Computed values

With r2SCAN+D3(BJ), we obtain for a two-dimensional structure of SnSSe (bilayer, one layer rotated by 180°, Se directly above S) a bilayer binding energy of 0.166 J/m^2.

Calculations on a two-dimensional structure of CoCl2 (cobaltous chloride) with rev-vdW-DF2 yield a net magnetic moment μ of 1.00 Bohr magnetons per atom.

Calculations on α-Ti (P63/mmc) with revPBE yield a ħω_p (directional average) of 3.942 eV, an intraband plasma frequency ωp (E ∥ ab) of 3.906 eV, a Drude plasma energy ħω_p along the c axis of 4.014 eV, a direction-averaged ρλ of 11.45 10⁻¹⁶ Ω m², a basal-plane ρλ of 12.44 10⁻¹⁶ Ω m² and a ρλ product along [001] of 9.875 10⁻¹⁶ Ω m². In experiments on Ti (P63/mmc), the plasma energy is 2.52 eV (Drude fit by eye to infrared optical constants).

With HSE06, we obtain for Bi2FeRuO6 (R3) (1 + 1 superlattice) (remark: doubtful) a net magnetic moment μ of 0.40 Bohr magnetons per atom.

With r²SCAN, we obtain for TiWV2O8 (P2, No. 3) (superlattice, 1/1 stacking) a mean bond length at the Ti site for 6-fold coordination of 1.985 Å and a mean bond length at the W site for 6-fold coordination of 1.937 Å.

Calculations on YBiO2Cl2 (P21/m) (2 + 2 superlattice) with LDA yield a mass density of 6.512 g/cm^3, a mean distance to the closest neighbouring atom of 2.450 Å, a unit-cell parameter a of 7.056 Å, a unit cell dimension b of 3.781 Å, a c-axis length of 7.661 Å and a β (conventional cell) of 90.36 °.

Calculations on In3AlAs2P2 (Cm, No. 8) (superlattice, 2/2 stacking) with revPBE yield a volume of 27.2 Å^3/atom.

With PBE+D3(BJ), we obtain for a two-dimensional structure of NbNBr a ΔEf of -0.64 eV atom⁻¹.

With r²SCAN, we obtain for SnSb (P6/mmm) (2 + 2 superlattice) a density of states N(E) averaged over approximately EF ± 0.4 eV of 0.526 states/eV per atom.

With HSE06@PBE, we obtain for Al2Ga2P2AsSb (C2, No. 5) (superlattice, 1/1 stacking) a computed band gap Eg of 1.62 eV.

With r²SCAN, we obtain for Ni3SeS (R3, No. 146) (superlattice, 1/1 stacking) a computed band gap Eg of 0.00 eV.

With PBE+D3(BJ), we obtain for 1T-hafnium(IV) selenide (P-3m1, No. 164) a unit-cell parameter a of 3.716 Å, a c-axis length of 6.066 Å, a mass density of 7.702 g/cm^3, a mean distance to the closest neighbouring atom of 2.669 Å and a mean bond length at the Se site for 3-fold coordination of 2.669 Å. Experiment gives it a = 3.747 Å and a density of 7.46 g/cm³.

With MACE-MPA-0+D3(BJ) (machine-learned potential), we obtain for a sheet of Ga2SeS (two layers, parallel, S over Ga) a bilayer binding energy of 0.284 J/m^2.

Calculations on Mn3Sn (P6_3/mmc, No. 194) with PBE yield a volume of 13.9 Å^3/atom. Experimentally, Mn3Sn (P63/mmc) has a volume of 15.77 Å³/atom (diffraction).

Calculations on TaNbTiCN2 (P1) (2 + 2 superlattice) with AM05 yield a density of states N(E) averaged over approximately EF ± 0.4 eV of 0.440 states/eV per atom.

With LDA, we obtain for a two-dimensional structure of ZrTiBr2 (bilayer, 0° twist, Br atop Ti) (remark: doubtful) a WF of 4.41 eV.

With r2SCAN+D3(BJ), we obtain for CsAuO (Cmcm) a me* of 0.92 mₑ.

Calculations on Zn2SSe (P3m1, No. 156) with r²SCAN yield a harmonic average of the effective mass of holes over crystal directions of 0.378 mₑ.

With r²SCAN, we obtain for a sheet of PbSe (remark: doubtful) an E_vac − E_CBM of 4.30 eV.

Calculations on a two-dimensional structure of B2CTe (bilayer, one layer rotated by 180°, B directly above Te) with rev-vdW-DF2 yield a unit-cell parameter a of 3.073 Å, a mean distance to the closest neighbouring atom of 1.795 Å, a thickness between the outermost atoms of 9.257 Å and an interlayer separation d (center to center) of 6.185 Å.

With PBE, we obtain for LaSiGe (P2/c, No. 13) (superlattice, 2/2 stacking) a ΔEf of -0.67 eV atom⁻¹.

With r²SCAN, we obtain for SrCaScReO6 (R-3m, No. 166) (superlattice, 2/2 stacking) a density of states N(E) averaged over approximately EF ± 0.4 eV of 0.411 states/eV per atom.

With PBE, we obtain for a two-dimensional structure of MoS2 (moly disulfide) (untwisted bilayer, S facing a hollow of the other layer) a computed band gap Eg of 1.20 eV.

Calculations on W2SSe3 (P3m1, No. 156) with PBE+D3(BJ) yield a harmonic average of the effective mass of holes over crystal directions of 0.776 mₑ.

Calculations on a two-dimensional structure of WSeTe (untwisted bilayer, Te facing a hollow of the other layer) with PBE+D3(BJ) (remark: doubtful) yield an E_vac − E_CBM of 4.32 eV.

Calculations on Pb4MnFeSe4Te2 (P3m1, No. 156) (superlattice, 2/2 stacking) with WC yield a net magnetic moment μ of 0.75 Bohr magnetons per atom.

Calculations on KTaO3 (Pm-3m) with PBE yield a volume of 13.1 Å^3/atom. In the lab, it shows a volume of 12.69 Å³/atom (298 K, diffraction).

Calculations on MoWRe6 (P-6m2) (2 + 2 superlattice) with LDA (remark: doubtful: it includes the strain energy of another functional's geometry) yield a ΔEf of 0.14 eV atom⁻¹.

With PBEsol, we obtain for Rb2Li2SeS (P2_1/m, No. 11) (superlattice, 2/2 stacking) a ΔEf of -1.21 eV atom⁻¹.

With MACE-MPA-0 (machine-learned potential), we obtain for LaThZn4 (Pmma, No. 51) (superlattice, 2/2 stacking) a volume of 22.1 Å^3/atom.

With rev-vdW-DF2, we obtain for galena (PbS) (Fm-3m) a mass density of 7.492 g/cm^3, a mean distance to the closest neighbouring atom of 2.982 Å, a unit-cell parameter a of 5.964 Å and a mean bond length at the Pb site for 3-fold coordination of 2.982 Å. In the lab, it shows a density of 7.5 g/cm³ (cubic) and a = 5.931 Å (NaCl type).

With r²SCAN, we obtain for Mg3SSe2 (I-4m2, No. 119) (remark: doubtful) a harmonic average of the effective mass of holes over crystal directions of 0.673 mₑ.